DFT results

formula, symmetry, system, method, remark, result, expt.
tetragonal Cd1 Te5 Zn4, "I-4, No. 82", -, HSE06, -, calculated smallest valence-to-conduction band separation at the same k-point 2.13 eV; calculated Eg (with SOC) 1.82 eV, -
orthorhombic antimony sulfide, "Pnma, No. 62", -, HSE06+D3, -, calculated smallest valence-to-conduction band separation at the same k-point 1.68 eV; calculated Eg (with SOC) 1.59 eV; mass per unit volume 4.91 g cm⁻³; signed distance to the hull of all other phases (positive above) -82 meV/atom, "smallest direct gap = 1.72 eV (single crystal, direct, optical absorption), band gap = 1.7 eV (antimonite), density = 4.6 g/cm³ (orthorhombic)"
orthorhombic Pt1 Sb2 Sr3, "Pnma, No. 62", -, HSE06, -, calculated smallest valence-to-conduction band separation at the same k-point 0.40 eV; calculated Eg (with SOC) 0.39 eV, -
MnSb2O6, P321, -, r2SCAN+U, -, calculated smallest valence-to-conduction band separation at the same k-point 1.07 eV; calculated Eg (with SOC) 1.08 eV, "MnSb2O6 (P321): band gap = 1.78 eV (nanostructure, photoacoustic spectroscopy)"
tetragonal As4 Cd1 Ge2 Mg1, "I-4, No. 82", -, HSE06, -, calculated smallest valence-to-conduction band separation at the same k-point 1.11 eV; calculated Eg (with SOC) 1.05 eV, -
Th3Pt3Sb4, I-43d, -, r²SCAN, -, calculated smallest valence-to-conduction band separation at the same k-point 1.10 eV, -
Sr2HfS4, Pbam, -, r2SCANh, -, calculated smallest valence-to-conduction band separation at the same k-point 2.46 eV; calculated Eg (with SOC) 2.45 eV; mass per unit volume 4.58 g cm⁻³; signed distance to the hull of all other phases (positive above) 21 meV/atom, -
tetragonal Ga2 Hg5 Se8, "I-4m2, No. 119", -, HSE06, -, calculated smallest valence-to-conduction band separation at the same k-point 0.92 eV; calculated Eg (with SOC) 0.79 eV, -
spinel cadmium aluminate, "Fd-3m, No. 227", -, HSE06, -, calculated smallest valence-to-conduction band separation at the same k-point 4.49 eV; calculated Eg (with SOC) 4.49 eV, -
rhombohedral barium zirconium borate, "R-3, No. 148", -, HSE06, -, calculated smallest valence-to-conduction band separation at the same k-point 6.16 eV; mass per unit volume 4.36 g cm⁻³; signed distance to the hull of all other phases (positive above) -25 meV/atom, -
triclinic Na4 O5 Se1, "P-1, No. 2", -, HSE06, -, calculated smallest valence-to-conduction band separation at the same k-point 3.44 eV, -
orthorhombic magnesium germanium nitride, "Pna2_1, No. 33", -, r²SCAN, -, calculated smallest valence-to-conduction band separation at the same k-point 3.35 eV, "MgGeN2 (Pna21): band gap = 4.28 eV (film, optical transmittance)"
SbB3O6, C2, -, HSE06, -, calculated smallest valence-to-conduction band separation at the same k-point 5.79 eV; calculated Eg (with SOC) 5.37 eV; mass per unit volume 3.66 g cm⁻³; signed distance to the hull of all other phases (positive above) -25 meV/atom, -
PbZrS3, Pnma, -, HSE06+D3, -, calculated smallest valence-to-conduction band separation at the same k-point 1.69 eV; calculated Eg (with SOC) 1.65 eV; mass per unit volume 5.83 g cm⁻³; signed distance to the hull of all other phases (positive above) -24 meV/atom, -
SmZnPO, R-3m, -, HSE06, 4f levels left out, calculated smallest valence-to-conduction band separation at the same k-point 2.19 eV; calculated Eg (with SOC) 1.99 eV, -
rhombohedral Hg1 O2 Zn1, "R-3m, No. 166", NM calculation, r2SCANh, -, calculated smallest valence-to-conduction band separation at the same k-point 2.07 eV; mass per unit volume 9.24 g cm⁻³, -
hexagonal Br2 Hg1 N1 O3 Rb1, "P6_3/mmc, No. 194", -, HSE06, -, calculated smallest valence-to-conduction band separation at the same k-point 4.46 eV, -
half-Heusler TiPdSn, "F-43m, No. 216", -, HSE06, -, calculated smallest valence-to-conduction band separation at the same k-point 1.68 eV; calculated Eg (with SOC) 0.72 eV; mass per unit volume 7.81 g cm⁻³; signed distance to the hull of all other phases (positive above) -64 meV/atom, -
monoclinic Ge5 Se4 Te1, "Cm, No. 8", -, r2SCAN+rVV10, -, calculated smallest valence-to-conduction band separation at the same k-point 0.57 eV, -
ThSiO4, I41/amd, -, HSE06, -, calculated smallest valence-to-conduction band separation at the same k-point 7.00 eV, -
ZrSnO3, Pbam, -, HSE06, -, calculated smallest valence-to-conduction band separation at the same k-point 3.20 eV; mass per unit volume 5.99 g cm⁻³; signed distance to the hull of all other phases (positive above) 173 meV/atom, -
monoclinic hafnium tungstate, "C2/m, No. 12", -, HSE06, -, calculated smallest valence-to-conduction band separation at the same k-point 4.98 eV, -
LuOI, P4/nmm, -, HSE06, -, calculated smallest valence-to-conduction band separation at the same k-point 4.56 eV, -
triclinic As3 Cu1 Ge12 Si16, "P1, No. 1", -, HSE06, -, calculated smallest valence-to-conduction band separation at the same k-point 0.73 eV; calculated Eg (with SOC) 0.48 eV, -